Calculated properties

Rb2MgSnTe4 (I-42m)
functional: r2SCAN+rVV10
shear modulus: 13 GPa
Young's modulus: 31 GPa

niobium vanadium carbide (Nb2VC3) (C2/m, no. 12)
functional: r²SCAN
shear modulus: 202 GPa
Young's modulus: 490 GPa

manganese fluoride (Mn7F16) (C2/m, no. 12)
functional: r²SCAN
shear modulus: 22 GPa
Young's modulus: 60 GPa

zirconium vanadium oxide (ZrV2O6) (Cm, no. 8)
functional: r²SCAN
shear modulus: 72 GPa
Young's modulus: 188 GPa

anti-NiAs-type niobium(III) nitride
functional: r²SCAN
shear modulus: 213 GPa
Young's modulus: 527 GPa
expt.: NbN (hexagonal epsilon, P63/mmc): Young's modulus 510 GPa (ceramic, 300 K, ultrasonic measurements); NbN (phase not stated): shear modulus 156 GPa (isotropic average)

TbCu4Ga intermetallic (Cmmm, no. 65)
functional: r²SCAN
shear modulus: 54 GPa
Young's modulus: 142 GPa

Ga2Te3 (Cc)
functional: r2SCAN+rVV10
shear modulus: 20 GPa
Young's modulus: 49 GPa

Ni3InGa2 intermetallic (P6/mmm, no. 191)
functional: r²SCAN
shear modulus: 73 GPa
Young's modulus: 185 GPa

Fe4Co intermetallic (I4/mmm, no. 139)
functional: r²SCAN
shear modulus: 94 GPa
Young's modulus: 242 GPa

lanthanum cobalt nitride (LaCoN3) (C2/m, no. 12)
functional: r²SCAN
shear modulus: 22 GPa
Young's modulus: 61 GPa

barium vanadium oxide (BaV4O9) (P2/c, no. 13)
functional: r2SCAN+U
shear modulus: 53 GPa
Young's modulus: 132 GPa

PaPt3 (P63/mmc)
functional: r²SCAN
shear modulus: 62 GPa
Young's modulus: 169 GPa

ZrIrSn (P-62m)
functional: r²SCAN
shear modulus: 69 GPa
Young's modulus: 183 GPa

delafossite platinum cobalt oxide
functional: r²SCAN
shear modulus: 118 GPa
Young's modulus: 308 GPa

calcium iridium oxide (Ca4IrO6) (R-3c, no. 167)
functional: r²SCAN
shear modulus: 47 GPa
Young's modulus: 125 GPa

VFeCo4Ga2 intermetallic (R-3m, no. 166)
functional: r²SCAN
shear modulus: 102 GPa
Young's modulus: 261 GPa